Crystal & Space group & System & Method & Remark & Result & experiment \\
\hline
CsLaLuF7 & Amm2 & - & PBEsol & - & ε_s 9.9 & - \\
AgPbSeF & P4/nmm & - & SevenNet-0 (machine-learned potential) & - & atomic volume 21.1 Å^3/atom & - \\
Al5P2As2Sb & I-4m2 & - & PBEsol & - & CBM effective mass 0.36 m0 & - \\
PdSn2 & Fm-3m & +3% [001] uniaxial strain, lateral dimensions fixed & revTPSS & - & electronic density of states near the Fermi level (within about 0.2 eV) 0.406 states/eV per atom; Fermi-surface average of v_F 9.421 10⁵ m/s; elastic strain energy 4.978 meV atom⁻¹; σ (uniaxial, tension positive) 3.246 GPa & - \\
GeS2 & I-42d & (110) biaxial strain, ε = +2.4% & PBEsol & - & elastic strain energy 3.487 meV atom⁻¹; ⟨σ_∥⟩ (tension positive) 0.978 GPa & - \\
FeB-type MnB & Pnma & -2% biaxial strain in the (100) plane & HSE06 & doubtful & atomic volume 9.0 Å^3/atom & unstrained MnB (Pnma): volume 8.59 Å³/atom (300 K, diffraction) \\
SrInClBr2 & P2_1/m & (001) biaxial strain, ε = +1.2% & PBEsol & - & lowest zone-center optical phonon frequency (negative if imaginary) 28.10 cm-1; ε_∞ (isotropic average) 4.024; long-wavelength refractive index n_∞ averaged over polarisation directions 2.006 & - \\
Mn3Fe2 & P4/mmm & - & r2SCAN & doubtful: it relaxed to a cell whose proportions differ from the given one's by over 8% & ΔE_f 0.14 eV per atom & - \\
hexagonal Ga2S3 & P61 & +2% biaxial strain in the (0001) plane, other dimensions held & HSE06 & - & computed band gap 2.88 eV & unstrained Ga2S3 (α): band gap 3.42 eV (77 K, transmission and reflectivity) \\
La2HfZrO7 & Cm & - & LDA & doubtful: it includes the strain energy of another functional's geometry & alloy formation enthalpy from the C2/m parent compounds La2Zr2O7 and La2Hf2O7 -0.057 meV atom⁻¹ & - \\
Zr4AgAl3 & I4/mmm & - & HSE06 & - & electronic density of states near the Fermi level (within about 0.2 eV) 0.626 states/eV per atom & - \\
CoPt7 & Fm-3m & - & EAM (force field) & - & atomic volume 14.5 Å^3/atom & - \\
CaSrNF & R3m & - & PET-MAD-S 1.6 (machine-learned potential) & - & ΔE_f -2.09 eV per atom & - \\
Cu3PdNi4 & R-3m & - & MACE-MPA-0 (machine-learned potential) & - & atomic volume 11.9 Å^3/atom & - \\
TaPt3 & P4/mmm & - & HSE06 & without LO-TO splitting & top zone-centre optical mode 195 cm-1 & - \\
K6O2S & P-31m & 3 GPa & r2SCAN & - & computed lowest direct bandgap 1.439 eV & - \\
TiNb2C2 & Immm & - & MS1 & - & electronic density of states near the Fermi level (within about 0.2 eV) 0.445 states/eV per atom & - \\
Ba4PIBr4 & Cm & - & HSE06 & - & computed band gap 2.38 eV & - \\
ordered YSi0.5Ge1.5 & C222_1 & - & PBEsol & - & ΔE_f -0.60 eV per atom & - \\
Hf2RhAu3 & P4mm & +0.5% uniaxial strain along [110] & SevenNet-0 (machine-learned potential) & without LO-TO splitting & top zone-centre optical mode 161 cm-1 & - \\
Ba4H4At3Br & I4mm & - & TASK & - & CBM effective mass 0.55 m0 & - \\
Fr2AgAsCl6 & Fm-3m & - & r2SCAN+rVV10 & - & m_h* (harmonic average over directions) 0.400 m0 & - \\
LaAgSi & I4_1md & - & MACE-MPA-0 (machine-learned potential) & - & compression modulus 62 GPa & - \\
Sr3GaO & Pm-3m & - & PBEsol & - & Poisson's ratio (Voigt–Reuss–Hill average) 0.299; v_L (polycrystal) 3.945 km s⁻¹; transverse wave speed c_T in a polycrystalline solid 2.114 km s⁻¹; θ_D from elastic constants 237.1 K & - \\
Zr2TiZn & P42/mmc & - & PET-MAD-S 1.6 (machine-learned potential) & - & elastic tensor component C44 32.69 GPa; Poisson's ratio (Voigt–Reuss–Hill average) 0.310; v_L (polycrystal) 4.791 km s⁻¹; transverse wave speed c_T in a polycrystalline solid 2.514 km s⁻¹; θ_D from elastic constants 312.3 K & - \\
Mg4AuAg2 & R-3m & - & PBEsol & - & ΔE_f -0.28 eV per atom & - \\
InAuNiSn & P3m1 & (11-20) biaxial strain, ε = +0.75% & optB88-vdW & - & atomic volume 20.3 Å^3/atom & - \\
SnTiF6 & Fm-3m & - & r2SCAN & doubtful & CBM effective mass 5.15 m0 & - \\
CrMnCoSi & F-43m & - & SevenNet-0 (machine-learned potential) & - & v_L (polycrystal) 5.678 km s⁻¹; transverse wave speed c_T in a polycrystalline solid 2.343 km s⁻¹; θ_D from elastic constants 352.0 K & - \\
ScSi2 & P6/mmm & - & PBEsol & - & electronic density of states near the Fermi level (within about 0.2 eV) 0.581 states/eV per atom; Fermi-surface average of v_F 6.091 10⁵ m/s & - \\
Zr8Co2NiPd & P422 & - & MS-PBEl & - & ΔE_f -0.33 eV per atom & - \\
NiAl & P3m1 & - & r2SCAN & - & phonon contribution to the basal-plane electrical resistivity at 300 K 15.04 μΩ cm; c-axis resistivity due to electron-phonon scattering at 300 K 17.61 μΩ cm; total EPC strength λ 0.247; electron MFP at 300 K 8.968 nm & NiAl (CsCl structure, Pm-3m): resistivity 9.8 μΩ cm (298 K); NiAl (β, Pm-3m): resistivity 8.4 μΩ cm (298 K) \\